AsCdGeP (R3m)
functional: PET-OMAD-S (machine-learned potential)
Hill shear modulus: 20.81 GPa
aggregate Young's modulus Y (VRH): 55.88 GPa
C11: 90.22 GPa
C12: 52.12 GPa
C13: 36.93 GPa
C33: 98.98 GPa

AuNa<sub>5</sub>O<sub>2</sub>Te (P4/mmm)
functional: PET-OMAD-S (machine-learned potential)
bulk elastic modulus: 33 GPa

Cu<sub>2</sub>InNi (P4/mmm)
functional: LDA (VWN)
N(E) within ~0.2 eV of E<sub>F</sub>: 0.484 states/eV per atom
average Fermi velocity: 5.961 10⁵ m/s

MnRuW<sub>2</sub> (Fm-3m)
functional: RPA@PBEsol
remark: doubtful: it includes the strain energy of another functional's geometry
formation energy: 0.29 eV atom⁻¹

Ba2Nb2O7 (C2/m)
functional: r2SCAN+D3(BJ)
lowest Γ-point phonon frequency excluding acoustic modes (imaginary reported as negative): 55.65 1/cm
one-third of the trace of the high-frequency dielectric tensor: 3.128
directionally averaged long-wavelength refractive index: 1.769

GePb<sub>2</sub>SSe<sub>2</sub> (Imm2)
functional: r²SCAN
m<sub>e</sub>*: 0.16 m0

face-centered cubic palladium, -1.6% [111] uniaxial strain
functional: BLYP
N(E) within ~0.2 eV of E<sub>F</sub>: 2.455 states/eV per atom
average Fermi velocity: 2.567 10⁵ m/s
ħω_p (directional average): 6.572 eV
intraband plasma energy for polarisation parallel to the basal plane: 6.421 eV
intraband plasma frequency ω<sub>p</sub> (E ∥ c): 6.864 eV
⟨ρλ⟩ (orientational average): 4.748 10⁻¹⁶ Ω m²
measured: unstrained Pd (Fm-3m): plasma energy 5.5 eV, plasma energy 6.5 eV (crystalline, Drude range up to 0.16 eV, damping 0.16 eV, optical), plasma energy 6.5 eV (crystalline, Drude fit)

CGeSi<sub>2</sub> (P-4m2)
functional: r2SCAN+SOC
remark: doubtful: it includes the strain energy of another functional's geometry
formation energy: 0.24 eV atom⁻¹

RbCs4F5 (C2/m)
functional: HSE06
formation energy: -2.70 eV atom⁻¹

AlCrNiTi (F-43m), uniaxial [001] strain of +2.4%, laterally clamped
functional: MACE-MPA-0 (machine-learned potential)
lowest Γ-point phonon frequency excluding acoustic modes (imaginary reported as negative): 174.6 1/cm

Al<sub>2</sub>NbRh<sub>4</sub>Ti (Pmm2)
functional: PBEsol
intrinsic resistivity at 300 K: 92.4 uOhm cm

AuF<sub>4</sub>Sc (P4/mmm)
functional: WC
formation energy: -2.54 eV atom⁻¹

HfNb<sub>4</sub> (R-3m)
functional: PBEsol
N(E) within ~0.2 eV of E<sub>F</sub>: 1.429 states/eV per atom
Hill shear modulus: 42.29 GPa
aggregate Young's modulus Y (VRH): 116.8 GPa
C11: 215.9 GPa
C12: 135.8 GPa
C13: 133.8 GPa

SrPtBi2 (Cmmm)
functional: r²SCAN
formation energy: -0.66 eV atom⁻¹

ordered KBr<sub>0.5</sub>Cl<sub>0.5</sub> (Cmmm)
functional: r²SCAN
remark: without LO-TO splitting
highest optical phonon frequency at Γ: 160 1/cm

hexagonal yttrium oxysulfide
functional: HSE06
computed minimum vertical band gap: 4.409 eV

AlIn<sub>2</sub>Ir<sub>3</sub> (P4/mmm), biaxial ε<sub>∥</sub> = +1.2%, (001) plane
functional: r²SCAN
remark: without LO-TO splitting
highest optical phonon frequency at Γ: 355 1/cm

Ga5P2As3 (Cm), at 6 GPa
functional: PBEsol
computed bandgap: 1.15 eV
measured: GaAs0.6P0.4 (alloy, F-43m) at ambient pressure: band gap 1.91 eV (300 K)

Ag2CdSnSTe3 (Cm)
functional: rev-vdW-DF2
remark: doubtful: it includes the strain energy of another functional's geometry
formation energy: -0.20 eV atom⁻¹

LaAu2AgGa2 (P-3m1)
functional: r²SCAN
density ρ: 10.50 g/cm³
mean NN distance: 2.758 Å
lattice parameter a: 4.465 Å
cell parameter along the c axis: 7.143 Å
mean bond length between the La site and its 14 nearest neighbours: 3.382 Å

Co<sub>2</sub>FeNi<sub>3</sub>Pt<sub>6</sub> (C2/m)
functional: EAM (force field)
aggregate shear-wave velocity V<sub>S</sub>: 1.887 km s⁻¹
Debye temperature derived from elastic moduli: 271.5 K

GaHfPtRh (I-4m2)
functional: r²SCAN
average volume per atom: 15.7 Å³ per atom

ScTaO<sub>4</sub> (scandium tantalate) (I-4m2)
functional: LDA
ε(0): 26.3

Br<sub>6</sub>CdInRb (P312)
functional: r²SCAN
lowest Γ-point phonon frequency excluding acoustic modes (imaginary reported as negative): 36.25 1/cm
one-third of the trace of the high-frequency dielectric tensor: 3.031
directionally averaged long-wavelength refractive index: 1.741
Δn (n<sub>e</sub> − n<sub>o</sub>): -0.147